SrSnBi2 (I4/mmm) was studied in DFT (PBE), where its lowest optical phonon frequency at Γ (imaginary shown as negative) equals -28.12 1/cm.
In7Sb (P-6m2) was studied in PET-MAD-S 1.6 (machine-learned potential), where its lowest optical phonon frequency at Γ (imaginary shown as negative) equals -36.17 1/cm.
SbBP2 (P3m1) (on the lattice of AlBP2) was studied in PET-MAD-S 1.6 (machine-learned potential), where its lowest optical phonon frequency at Γ (imaginary shown as negative) equals -141.9 1/cm.
Within DFT (LDA), PbBrI (P3m1) is found to have a lowest optical phonon frequency at Γ (imaginary shown as negative) of 67.60 1/cm.
Within PET-OMat-S+D3(BJ) (machine-learned potential), ordered InSe0.75S0.25 (P3m1) is found to have a lowest optical phonon frequency at Γ (imaginary shown as negative) of 17.16 1/cm.
Within PET-MAD-S 1.6+D3(BJ) (machine-learned potential), Zn2PBr (R3m) (-1% biaxial strain in the (0001) plane) is found to have a lowest optical phonon frequency at Γ (imaginary shown as negative) of 54.56 1/cm.
cinnabar-type HgTe (+2% biaxial strain in the (0001) plane) was studied in PBE+D3(BJ)-ATM+SOC, where its lowest optical phonon frequency at Γ (imaginary shown as negative) equals 23.02 1/cm.
Within DFT (PBEsol), TaWN2 (Pmm2) is found to have a lowest optical phonon frequency at Γ (imaginary shown as negative) of 142.6 1/cm.
Bi3InGa2N6 (P3m1) was studied in PET-OMAD-S (machine-learned potential), where its lowest optical phonon frequency at Γ (imaginary shown as negative) equals -37.84 1/cm.
Within MEAM (force field), Mn2Fe5 (R-3m) is found to have a lowest optical phonon frequency at Γ (imaginary shown as negative) of 44.59 1/cm.
ordered Sc0.8Al0.2N (I4/mmm) (at 10 GPa) was studied in DFT (PBE), where its lowest optical phonon frequency at Γ (imaginary shown as negative) equals 109.4 1/cm.
Within SevenNet-0 (machine-learned potential), HfGeO4 (I4_1/a) (+1.5% uniaxial strain along [110]) is found to have a lowest optical phonon frequency at Γ (imaginary shown as negative) of 122.0 1/cm.
Within DFT (PBE), RuFeTe2Se2 (P2/m) (+1.5% biaxial strain in the (100) plane) (remark: doubtful) is found to have a lowest optical phonon frequency at Γ (imaginary shown as negative) of 108.3 1/cm.
LaB6 (Pm-3m) (at 2 GPa) was studied in MACE-MPA-0 (machine-learned potential), where its lowest optical phonon frequency at Γ (imaginary shown as negative) equals 166.7 1/cm.
TaAl3 (Pm-3m) was studied in DFT (PBE), where its lowest optical phonon frequency at Γ (imaginary shown as negative) equals 190.0 1/cm.
ordered LiGa0.5Al0.5O2 (C2/m) was studied in SevenNet-l3i5 (machine-learned potential), where its lowest optical phonon frequency at Γ (imaginary shown as negative) equals 210.9 1/cm.
NaMgAlSe3 (C2/c) was studied in DFT (PBEsol), where its lowest optical phonon frequency at Γ (imaginary shown as negative) equals -153.3 1/cm.
Within SevenNet-0 (machine-learned potential), Hf2TiSnO8 (P2) is found to have a lowest optical phonon frequency at Γ (imaginary shown as negative) of 106.3 1/cm.
Within PET-OMat-S (machine-learned potential), AgVTe2 (R-3m) (remark: not the ground state) is found to have a lowest optical phonon frequency at Γ (imaginary shown as negative) of 48.92 1/cm.
Within DFT (PBE), RuNbO4 (Cmmm) is found to have a lowest optical phonon frequency at Γ (imaginary shown as negative) of -155.9 1/cm.
Al3As2Sb (I-4m2) (+2% biaxial strain in the (001) plane, other dimensions held) was studied in DFT (PBE), where its lowest optical phonon frequency at Γ (imaginary shown as negative) equals 74.66 1/cm.
anti-CdI2-type Ta2C (+2% biaxial strain in the (0001) plane) was studied in SevenNet-0 (machine-learned potential), where its lowest optical phonon frequency at Γ (imaginary shown as negative) equals 119.7 1/cm.
Within PET-OMAD-S+D3(BJ) (machine-learned potential), TiAsCl (P3m1) (-0.5% biaxial strain in the (0001) plane) is found to have a lowest optical phonon frequency at Γ (imaginary shown as negative) of 159.5 1/cm.
β-Si3N4 (-1.6% biaxial strain in the (0001) plane) was studied in DFT (PBEsol), where its lowest optical phonon frequency at Γ (imaginary shown as negative) equals 161.7 1/cm and its ⟨ε_∞⟩ equals 4.293. Experimentally, unstrained Si3N4 (P63/m) has an electronic permittivity of 4.